Computed values

According to MACE-MPA-0 (machine-learned potential), ZrTi7Si8 (Pmmm) (uniaxially strained by -1% along [100]) has a strain energy per atom of 0.147 meV per atom and an axial stress under uniaxial loading (tensile positive) of -0.297 GPa.

According to PBE, SrZrPd4Al4 (P4mm) (at the lattice parameters of SrZrPd4Ga4) has a density of states within about 0.2 eV of the Fermi energy of 0.666 states/eV per atom.

At the PBEsol level, RhO2 (I41/amd) shows an average volume per atom of 12 Å³ per atom.

According to rev-vdW-DF2, K4PBr (R-3m) (remark: doubtful) has a density of states within about 0.2 eV of the Fermi energy of 0.148 states/eV per atom.

According to revPBE+D3(BJ), SnO (Pmn21) (remark: doubtful: it relaxed to a cell whose proportions differ from the given one's by over 8%) has a hole effective mass m_h* harmonically averaged over directions of 1.034 mₑ.

According to r2SCAN, CuAu-I-type PtMn ((110) plane strained biaxially by -1%) (remark: not the ground state) has a theoretical band gap of 0.0 eV. Experiment gives unstrained PtMn (P4/mmm) a band gap of 0 eV (metallic, no gap).

According to PBE, Sc5InN6 (P2/m) (uniaxially strained by +2% along [010]) (remark: without LO-TO splitting) has a highest Γ-point phonon frequency of 615 cm-1.

According to PBEsol+D3(BJ), InAs (C2/m) has a density of states within about 0.2 eV of the Fermi energy of 0.518 states/eV per atom and a Fermi velocity averaged over the Fermi surface of 10.63 10⁵ m/s.